Computed values

PET-OMAD-S (machine-learned potential) gives monoclinic Ti₂S₃Se [Cm, no. 8] (remark: doubtful: it includes the strain energy of another functional's geometry) an E_f of -1.17 eV per atom.
PW91 gives Cd4HgTe5 [R3m] a conduction-band effective mass of 0.04 m0.
r²SCAN gives a (001) film of InCl (approximately 9 Å thick) an ionization energy of 5.24 eV.
r2SCAN+D3(BJ) predicts that rhombohedral SnZnSe₂ [R3m, no. 160] (remark: without LO-TO splitting) has a highest phonon wavenumber at q = 0 (without LO–TO splitting) of 249 1/cm.
PET-MAD-S 1.6 (machine-learned potential) gives Nb substituting for Hf in Hf2TiN3 [I4/mmm] (1 in 10) an energy of substitution of 1.31 eV.
GGA-PBEsol predicts that tetragonal HfZrNbN₃(110) surface [I4mm, no. 107] (8.9 Å thick film) has a surface energy of 1.56 J m⁻².
GGA-PBE gives rhombohedral Cd₃Zn₂S₃Se₂(11-20) surface [R3m, no. 160] (4.1 Å thick film) a calculated band-gap energy of 2.22 eV.
GGA-PBEsol predicts that orthorhombic HfZrTiN₃ [Imm2, no. 44] has an E_f of -1.93 eV per atom.
rev-vdW-DF2 gives bromine incorporated on the tellurium sublattice (Br_Te) (site 1 of 3) in trigonal WMoSeTe₃ [P3m1, no. 156] (1 out of 12) a lattice parameter along the a axis of 3.459 Å, a unit-cell parameter c of 13.89 Å, an average of the 3 shortest interatomic distances from the doping site of 2.636 Å and a ΔV/V (per-atom volumes) of -0.386 %.
r²SCAN gives rhombohedral MgZnO₂(11-20) surface [R3m, no. 160] (4.8 Å thick film) a CBM depth below vacuum of 3.16 eV.
GGA-PBEsol predicts that tetragonal Co₂FeAl [P4/mmm, no. 123] has a mean carrier speed at the Fermi energy of 5.096 10⁵ m/s and a largest on-site spin moment of 2.861 μB. Experiment gives CoFe0.5Al0.5 (Pm-3m) an ordered moment of 2.68 μB (film, 10 nm, for Fe, 300 K, XMCD sum rules).
WC gives the (110) surface of HfReS2Te2 [Imm2] (15.8 Å film) (remark: doubtful: it includes the strain energy of another functional's geometry) a surface energy of 0.53 J m⁻².
r2SCAN+rVV10 gives hexagonal IrRhCu₆ [P-6m2, no. 187] an average DOS within approximately ±0.4 eV of the Fermi level of 0.778 states/eV per atom.
r²SCAN predicts that tetragonal NiRu(110) surface [P4/mmm, no. 123] (9.0 Å thick film) (remark: doubtful: it includes the strain energy of another functional's geometry) has a surface energy of 2.83 J m⁻².
BLYP gives rhombohedral GeSiCSn [R3m, no. 160] an average DOS within approximately ±0.2 eV of the Fermi level of 0.037 states/eV per atom.
HSE06@PBE gives rhombohedral B₂NP(11-20) surface [R3m, no. 160] (8.6 Å thick film) a calculated band-gap energy of 1.09 eV.
SCAN predicts that neutral silicon on the germanium site (Si_Ge) in monoclinic GeSi₂N₄ [Cc, no. 9] (28 atoms per supercell, pure elements as reference) (remark: doubtful: it includes the strain energy of another functional's geometry) has a defect formation energy of -2.66 eV.
PBE+D3(BJ) gives monoclinic InSe [C2/m, no. 12] a calculated minimum direct band gap of 1.070 eV. When InSe (layered) is measured, the smallest direct gap is 1.42 eV (optical).
MS2 gives orthorhombic CuSn₄ [Ccce, no. 68] an average DOS within approximately ±0.2 eV of the Fermi level of 0.413 states/eV per atom.
r²SCAN gives Bi substituting for Mo in a sheet of WMoTe4 (1 in 6) an average DOS within approximately ±0.4 eV of the Fermi level of 0.290 states/eV per atom.
rev-vdW-DF2 gives a sheet of CdI2-type GeI₂ (layer number N = 1) (remark: doubtful) an orientationally averaged effective hole mass (harmonic average) of 0.856 m0.
GGA-PBEsol predicts that hexagonal AgMg₂ [P6₃/mmc, no. 194] has an average DOS within approximately ±0.4 eV of the Fermi level of 0.318 states/eV per atom and a highest zone-center phonon frequency of the computed cell of 458.8 1/cm.
PET-OMat-S (machine-learned potential) predicts that rhombohedral KNaI₂ [R-3m, no. 166] has a volume of 40.3 A^3/atom.
GGA-PBEsol gives tetragonal NiCuAl₂(110) surface [P4/mmm, no. 123] (8.2 Å thick film) (remark: doubtful: it includes the strain energy of another functional's geometry) a surface energy of 1.74 J m⁻².
HSE06@PBE predicts that a neutral sulfur vacancy defect (Vac_S) in a sheet of AsSbSTe₂ (biaxial strain ε∥ = +1.5%, cell size 35 atoms) has a calculated widest gap in the density of states around EF of 0.632 eV and a calculated HOMO-LUMO gap of 0.318 eV.
PET-OMat-S+D3(BJ) (machine-learned potential) gives neutral selenium on the antimony site (Se_Sb) (next to 3 Se and 3 Te) in triclinic BiSb₃Se₃Te₃ [P1, no. 1] (30 atoms per supercell, pure elements as reference) a defect formation energy of 1.11 eV.
GFN1-xTB (tight binding) predicts that SiGeC2 [Cm] has a volume of 11.8 A^3/atom.
GGA-PBE gives a (100) film of VO₂ (about 9 Å thick, with sulfur in place of the outermost oxygen) an avg. NN distance rNN of 1.918 Å, a height difference Δz between the highest and lowest atoms of 9.925 Å and a nearest-neighbour separation between a substitutional atom and the host film of 2.263 Å.
GGA-PBE predicts that indium incorporated on the lead sublattice (In_Pb) in orthorhombic PbTiO₃ [Cmm2, no. 35] (16.7% In doping, +1% biaxial strain in the (110) plane) has a calculated widest gap in the density of states around EF of 0.961 eV and a calculated HOMO-LUMO gap of 0.251 eV.
HSEsol gives tetragonal Pb₂SSe(110) surface [P4/mmm, no. 123] (9.0 Å thick film) an ionization energy of 4.68 eV.
GGA-PBE gives Al substituting for Ni in ScNi2 [Fd-3m] (1 in 16) an average DOS within approximately ±0.4 eV of the Fermi level of 0.779 states/eV per atom.
GGA-PBE predicts that cubic Ni₈MgMn₃Sn₄ [Pm-3m, no. 221] has a ρ of 8.352 g/cm^3, an avg. NN distance rNN of 2.610 Å, a lattice parameter along the a axis of 6.086 Å, an average bond length from Mn to its 8 closest atoms of 2.619 Å and an average bond length from Mg to its 8 closest atoms of 2.686 Å.